With DFT (r2SCAN), we obtain for diamond cubic Si in Fd-3m a Voigt–Reuss–Hill shear modulus of 68.69 GPa, a Young's modulus E in the Hill approximation of 166.8 GPa, an elastic modulus C11 of 167.8 GPa, an elastic modulus C12 of 61.84 GPa and an elastic modulus C44 of 81.72 GPa. Measurements on Si (Fd-3m) find a shear modulus of 66.6 GPa (isotropic aggregate from single-crystal data), a Young's modulus of 162 GPa, a C11 of 166 GPa (diamond, single crystal, pure), a C12 of 63.94 GPa (single crystal, 300 K) and a C44 of 79.6 GPa (diamond, single crystal, pure).
Calculations on TaN in P-62m with PET-OMat-S (machine-learned potential) yield a Voigt–Reuss–Hill shear modulus of 179.3 GPa, a Young's modulus E in the Hill approximation of 450.6 GPa, an elastic modulus C11 of 514.8 GPa, an elastic modulus C12 of 216.2 GPa, an elastic modulus C13 of 167.9 GPa and an elastic modulus C33 of 644.7 GPa. In the lab, TaN (P-62m) shows a Young's modulus of 575.65 GPa (ε, 293 K).
Calculations on Au2AgInSn4 in P2/m with PET-OMat-S (machine-learned potential) yield a Voigt–Reuss–Hill shear modulus of 6.67 GPa, a Young's modulus E in the Hill approximation of 19.14 GPa, a polycrystalline Poisson's ratio ν (Hill average) of 0.434, a polycrystalline longitudinal elastic wave velocity vl of 2.564 km/s, a polycrystalline transverse sound velocity of 0.872 km/s and an elastic Debye temperature θD of 99.91 K.
With Stillinger-Weber (force field), we obtain for Cd₃Zn₃STe₅ in P3m1 a Voigt–Reuss–Hill shear modulus of 21.94 GPa, a Young's modulus E in the Hill approximation of 57.35 GPa, an elastic modulus C11 of 81.69 GPa, an elastic modulus C12 of 35.64 GPa, an elastic modulus C13 of 32.17 GPa and an elastic modulus C33 of 82.14 GPa.
Calculations on the yttrium scandium gallium nitride Y₂ScGaN₄ in R3m with DFT (PBEsol) yield a Voigt–Reuss–Hill shear modulus of 80.51 GPa, a Young's modulus E in the Hill approximation of 211.1 GPa, an elastic modulus C11 of 323.9 GPa, an elastic modulus C12 of 138.7 GPa and an elastic modulus C13 of 97.92 GPa.
Calculations on intermetallic Pt₂LiZn in P4/mmm with PET-OMAD-S (machine-learned potential) yield a Voigt–Reuss–Hill shear modulus of 57.66 GPa, a Young's modulus E in the Hill approximation of 153.3 GPa, an elastic modulus C11 of 182.5 GPa, an elastic modulus C12 of 127.3 GPa, an elastic modulus C13 of 129.2 GPa and an elastic modulus C33 of 212.1 GPa.
With DFT (r2SCAN), we obtain for RuSi (ruthenium monosilicide) in F4̄3m (remark: doubtful: the cell is unstable against strain in DFT) a Voigt–Reuss–Hill shear modulus of 4.80 GPa and a Young's modulus E in the Hill approximation of 14.23 GPa.
Calculations on intermetallic MnFeCo₆ in P4/mmm with MEAM (force field) yield a Voigt–Reuss–Hill shear modulus of 77.48 GPa, a Young's modulus E in the Hill approximation of 205.9 GPa, an elastic modulus C11 of 267.4 GPa, an elastic modulus C12 of 170.4 GPa, an elastic modulus C13 of 164.8 GPa and an elastic modulus C33 of 266.6 GPa.
With PET-OMAD-S (machine-learned potential), we obtain for SnGe10Si in Pm a Voigt–Reuss–Hill shear modulus of 35.51 GPa, a Young's modulus E in the Hill approximation of 89.36 GPa, a polycrystalline Poisson's ratio ν (Hill average) of 0.258, an estimated Vickers hardness (empirical correlation) of 5.362 GPa, a polycrystalline longitudinal elastic wave velocity vl of 4.597 km/s and a polycrystalline transverse sound velocity of 2.624 km/s.
With PET-OMAD-S (machine-learned potential), we obtain for ordered Cd₀.₆₂₅Zn₀.₃₇₅Te in Cm a Voigt–Reuss–Hill shear modulus of 16.89 GPa, a Young's modulus E in the Hill approximation of 44.79 GPa, a polycrystalline Poisson's ratio ν (Hill average) of 0.326, a polycrystalline longitudinal elastic wave velocity vl of 3.355 km/s, a polycrystalline transverse sound velocity of 1.705 km/s and an elastic Debye temperature θD of 179.6 K.
With MACE-MPA-0 (machine-learned potential), we obtain for intermetallic TiV in I4₁/amd a Voigt–Reuss–Hill shear modulus of 16.43 GPa, a Young's modulus E in the Hill approximation of 46.76 GPa, an elastic modulus C11 of 135.2 GPa, an elastic modulus C12 of 89.58 GPa, an elastic modulus C13 of 82.17 GPa and an elastic modulus C33 of 133.1 GPa.
With MACE-MPA-0 (machine-learned potential), we obtain for NiSi₂ (nickel disilicide) in Fm3̄m a Voigt–Reuss–Hill shear modulus of 49.87 GPa, a Young's modulus E in the Hill approximation of 135.8 GPa, an elastic modulus C11 of 219.6 GPa, an elastic modulus C12 of 135.8 GPa and an elastic modulus C44 of 56.00 GPa.
Calculations on Au (gold) with DFT (r2SCAN) (remark: doubtful) yield a Voigt–Reuss–Hill shear modulus of 20.77 GPa, a Young's modulus E in the Hill approximation of 59.64 GPa, a polycrystalline Poisson's ratio ν (Hill average) of 0.436, a polycrystalline longitudinal elastic wave velocity vl of 3.149 km/s, a polycrystalline transverse sound velocity of 1.063 km/s and an elastic Debye temperature θD of 137.9 K. Experiment gives Au (Fm-3m) a shear modulus of 29 GPa, a Young's modulus of 79 GPa, a Poisson's ratio of 0.42 (hard drawn), a longitudinal speed of sound of 3.251 km/s, a transverse speed of sound of 1.2 km/s (approximate) and a Debye temperature of 175 K (from electrical resistivity).
With DFT (PBEsol), we obtain for CdZnSe2 in R3m a Voigt–Reuss–Hill shear modulus of 20.24 GPa, a Young's modulus E in the Hill approximation of 54.29 GPa, an elastic modulus C11 of 86.52 GPa, an elastic modulus C12 of 41.31 GPa and an elastic modulus C13 of 39.06 GPa.
Calculations on intermetallic RuAl₂ in I4/mmm with DFT (PBEsol) yield a Voigt–Reuss–Hill shear modulus of 127.0 GPa, a Young's modulus E in the Hill approximation of 308.0 GPa, an elastic modulus C11 of 306.0 GPa, an elastic modulus C12 of 120.5 GPa, an elastic modulus C13 of 118.0 GPa and an elastic modulus C33 of 284.7 GPa.
With DFT-LDA, we obtain for InGaAsSb in R3m (remark: doubtful) a Voigt–Reuss–Hill shear modulus of 29.96 GPa, a Young's modulus E in the Hill approximation of 76.59 GPa, an elastic modulus C11 of 102.5 GPa, an elastic modulus C12 of 39.50 GPa, an elastic modulus C13 of 30.09 GPa and an elastic modulus C33 of 113.1 GPa.
With PET-MAD-S 1.6 (machine-learned potential), we obtain for the hafnium niobium carbide Hf₃Nb₂C₅ in I4/mmm a Voigt–Reuss–Hill shear modulus of 177.7 GPa, a Young's modulus E in the Hill approximation of 429.2 GPa, an elastic modulus C11 of 480.6 GPa, an elastic modulus C12 of 170.1 GPa, an elastic modulus C13 of 83.43 GPa and an elastic modulus C33 of 567.1 GPa.
Calculations on hexagonal close-packed elemental rhodium with GFN1-xTB (tight binding) yield a Voigt–Reuss–Hill shear modulus of 39.17 GPa, a Young's modulus E in the Hill approximation of 110.0 GPa, an elastic modulus C11 of 297.1 GPa, an elastic modulus C12 of 118.5 GPa, an elastic modulus C13 of 163.3 GPa and an elastic modulus C33 of 239.3 GPa. In the lab, Rh (Fm-3m) shows a shear modulus of 153 GPa. In the lab, Rh (fcc, Fm-3m) shows a Young's modulus of 372 GPa.
With DFT (PBEsol), we obtain for the sodium calcium bismuth selenide Na₃CaBiSe₄ in P4̄3m a Voigt–Reuss–Hill shear modulus of 6.23 GPa, a Young's modulus E in the Hill approximation of 17.58 GPa, an elastic modulus C11 of 45.88 GPa, an elastic modulus C12 of 26.73 GPa and an elastic modulus C44 of 4.64 GPa.
With PET-OMat-S (machine-learned potential), we obtain for hexagonal zinc monoselenide a Voigt–Reuss–Hill shear modulus of 26.74 GPa, a Young's modulus E in the Hill approximation of 69.18 GPa, an elastic modulus C11 of 93.89 GPa, an elastic modulus C12 of 42.40 GPa, an elastic modulus C13 of 30.16 GPa and an elastic modulus C33 of 108.9 GPa. Experimentally, ZnSe (F-43m) has a shear modulus of 29.1 GPa and a Young's modulus of 67 GPa (polycrystal, standard CVD).
With PET-OMat-S (machine-learned potential), we obtain for the indium gallium aluminum antimonide InGaAlSb₃ in P3m1 a Voigt–Reuss–Hill shear modulus of 22.53 GPa, a Young's modulus E in the Hill approximation of 57.42 GPa, an elastic modulus C11 of 75.33 GPa, an elastic modulus C12 of 27.22 GPa, an elastic modulus C13 of 23.07 GPa and an elastic modulus C33 of 83.80 GPa.
Calculations on ordered Ga₀.₄In₀.₆P in Imm2 with MACE-MPA-0 (machine-learned potential) yield a Voigt–Reuss–Hill shear modulus of 33.99 GPa, a Young's modulus E in the Hill approximation of 88.27 GPa, a polycrystalline Poisson's ratio ν (Hill average) of 0.298, an estimated Vickers hardness (empirical correlation) of 5.133 GPa, a polycrystalline longitudinal elastic wave velocity vl of 5.209 km/s and a polycrystalline transverse sound velocity of 2.793 km/s.
With MACE-MPA-0 (machine-learned potential), we obtain for intermetallic Zr₂V₃W₄Mo in Cmm2 a Voigt–Reuss–Hill shear modulus of 72.33 GPa, a Young's modulus E in the Hill approximation of 197.7 GPa, a polycrystalline Poisson's ratio ν (Hill average) of 0.366, a polycrystalline longitudinal elastic wave velocity vl of 5.395 km/s, a polycrystalline transverse sound velocity of 2.478 km/s and an elastic Debye temperature θD of 326.9 K.
With SevenNet-l3i5 (machine-learned potential), we obtain for the hafnium niobium aluminum carbide Hf₃Nb₃Al₆C₁₀ in P3̄m1 a Voigt–Reuss–Hill shear modulus of 116.5 GPa, a Young's modulus E in the Hill approximation of 293.9 GPa, an elastic modulus C11 of 373.4 GPa, an elastic modulus C12 of 148.5 GPa, an elastic modulus C13 of 119.7 GPa and an elastic modulus C33 of 330.1 GPa.